SbF3 [Fm-3m] by DFT (LDA) -> computed E$_g$^dir 3.501 eV
alpha-magnesium sulphate, ε$_{biax}$ = -0.5% in the (001) plane by rev-vdW-DF2 -> computed E$_g$^dir 5.852 eV
monoclinic InAl$_3$P$_2$As$_2$ [Pm], ε$_{biax}$ = +1.6% in the (001) plane by hybrid DFT (HSE06) -> computed E$_g$^dir 1.859 eV
cubic SrHfO3 [Pm-3m], at 8 GPa by DFT (PBEsol) -> computed E$_g$^dir 3.942 eV; vs measured: SrHfO3 (Pnma): band gap 6.1 eV (film, spectroscopic ellipsometry)
monoclinic Si$_2$GeN$_4$ [P2$_1$/m], +2.4% shear, axes [100] and [010] by DFT (PBE) -> computed E$_g$^dir 3.615 eV
rhombohedral CdZnSn$_2$O$_6$ [R3] by AM05 -> computed E$_g$^dir 1.279 eV
orthorhombic Ca$_2$Cd$_2$SbAsI$_2$ [Fmm2] by PBE0@PBE -> computed E$_g$^dir 2.646 eV
triclinic Sb$_4$SeTe$_5$ [P1], ε$_{biax}$ = +0.5% in the (010) plane by r2SCAN+D3(BJ) -> computed E$_g$^dir 0.282 eV
orthorhombic KBiSn$_2$O$_6$ [Amm2] by DFT (r2SCAN) -> computed E$_g$^dir 2.937 eV
Zn$_2$PBr, sheet by PBEsol+D3(BJ) -> computed E$_g$^dir 0.622 eV
BiSbSeTe$_2$, sheet by HSEsol -> computed E$_g$^dir 1.394 eV
SrCuGaP2 [I-4m2] by TPSS (remark: doubtful: the gap is so narrow that the bands may be crossed or inverted) -> computed E$_g$^dir 0.165 eV
2H-silver indium oxide by DFT (r2SCAN) -> computed E$_g$^dir 1.538 eV; vs measured: AgInO2 (3-layer polytype, R-3m): smallest direct gap 3.0 eV (powder, diffuse reflectance)
orthorhombic PbSnSSe [Amm2], under uniaxial strain of -1% in the [100] direction by r2SCAN+rVV10 -> computed E$_g$^dir 0.976 eV
YGaN2 [P3m1], +2.4% biaxial strain in the (0001) plane by LDA (VWN) -> computed E$_g$^dir 0.567 eV
tetragonal Ca$_2$WTeO$_8$ [I$\bar{4}$], ε$_{biax}$ = -1% in the (100) plane by DFT (r2SCAN) -> computed E$_g$^dir 3.674 eV